HfSi3C4 (space group #160) / r2SCAN+rVV10 (remark: doubtful: it includes the strain energy of another functional's geometry) / ΔHf -0.2 eV atom⁻¹
TiSiC2 (space group #156), +0.75% biaxial strain parallel to (0001) / r2SCAN+rVV10 / electron effective mass 0.29 mₑ
orthorhombic La2Ti2O7 (space group #36), -0.75% biaxial strain parallel to (001) / rev-vdW-DF2 / volume per atom 13 Å^3/atom; vs measured: unstrained La2Ti2O7 (P21): volume 12.65 Å³/atom (diffraction)
Ta3WMo3 (space group R3m), -2.25% biaxial strain in the (0001) plane / GGA-PBEsol (remark: doubtful: the k-mesh, or the interpolation on it, may be too coarse) / average DOS within approximately ±0.2 eV of the Fermi level 0.466 states/eV per atom
B1 CrC / GGA-PBEsol / calculated E_gap 0.0 eV
PdCo2Si6 (space group P-3m1), -4.5% biaxial strain in the (10-10) plane / PET-OMAD-S (machine-learned potential) / volume per atom 13 Å^3/atom
Ga3Se2S, two-dimensional crystal / HSE06@PBE / ionization potential (IP) 6.4 eV
wurtzite AlP (space group #186), in the GaP lattice / GW (G0W0 from PBE) / calculated minimum vertical band gap 3.294 eV; vs measured: unstrained AlP (phase not stated): smallest direct gap 3.62 eV (77 K)
indite (FeIn2S4), ISPIN = 1 / GGA-PBE (remark: doubtful: it includes the strain energy of another functional's geometry) / energy difference E − E(FM start) 1068 meV per Fe atom
Ru9Pt (space group #187), external pressure of 4.5 GPa / optB88-vdW / average DOS within approximately ±0.2 eV of the Fermi level 0.877 states/eV per atom
FeRhAsBi (space group #156) / SCAN (remark: not the ground state) / magnetic moment per atom 0.7 Bohr magnetons per atom
PtGe2Se3 (space group Immm) / SevenNet-l3i5 (machine-learned potential) (remark: without LO-TO splitting) / top zone-centre optical mode 150 1/cm
LaNbO4 (space group #88) / SevenNet-l3i5 (machine-learned potential) / ΔHf -3.1 eV atom⁻¹
HgGa2S4 (space group #40) / PET-OMAD-S (machine-learned potential) / volume per atom 22 Å^3/atom; vs measured: HgGa2S4 (I-4): volume 22.21 Å³/atom (diffraction)
FeNiGe (space group P63/mmc), +1.6% biaxial strain in the (11-20) plane / DFT-LDA (remark: doubtful) / ΔE vs. the undeformed cell 4.706 meV per atom / ⟨σ∥⟩ (tension positive) 3.977 GPa
CoCu4O5 (space group #156) / PET-OMat-S (machine-learned potential) / bulk modulus B0 131 GPa
Al3P2As (space group #156), -1.6% biaxial strain parallel to (0001) / GW (G0W0 from LDA) / calculated E_gap 1.7 eV
Ga3P2As (space group #156) / PET-MAD-S 1.6 (machine-learned potential) / volume per atom 21 Å^3/atom
TiW (space group #221), -1.2% uniaxial strain parallel to [111] / SevenNet-0 (machine-learned potential) / volume per atom 16 Å^3/atom
MoPt (space group #123) / MACE-MPA-0 (machine-learned potential) / volume per atom 15 Å^3/atom
Ga4N3P (space group Imm2) / HSE06@PBE / calculated E_gap 1.0 eV
MoOs2Al (space group #225) / DFT-LDA / average DOS within approximately ±0.2 eV of the Fermi level 0.596 states/eV per atom / mean Fermi velocity ⟨vF⟩ 3.636 10⁵ m/s / Hill shear modulus 123.8 GPa / Young's modulus (Voigt–Reuss–Hill average) 328.4 GPa / single-crystal elastic constant C11 443.6 GPa / single-crystal elastic constant C12 249.7 GPa
low clinoenstatite MgSiO3, +3.38% [010]/[001] shear strain / HSE06@PBE / calculated minimum vertical band gap 6.480 eV; vs measured: unstrained MgSiO3 (enstatite, Pbca): band gap 8.8 eV (300 K, normal-incidence specular reflectance)
Hf2MoCN2 (space group #156) / LAK (remark: doubtful: it includes the strain energy of another functional's geometry) / ΔHf -1.1 eV atom⁻¹